* CuAl3 [P-3m1], neutral Cu vacancy, 36-atom cell: DFT-PBEsol mean outward displacement of first-shell atoms from the defect site -0.003 Å, largest displacement of a host atom 0.076 Å
* trigonal WMo3S6Se2 [P3m1], neutral V_{Mo} defect (site 2 of 3), 36-atom cell, chemical potentials of the pure elements: PBE+D3(BJ) formation energy 5.7 eV
* CaYAgGe [C2/m], (100) surface, 11.0 Å film: rev-vdW-DF2 electronic DOS in a window of about ±0.2 eV centered on the Fermi energy 0.631 states/eV per atom
* hexagonal WS2 (tungsten sulfide) [P63/mmc], ultrathin sheet, 2 monolayers: LAK electron affinity (EA) 3.9 eV; vs lab value: WS2 (R3m): electron affinity = 3.62 eV (film, 1 layer, inverse photoemission with UPS)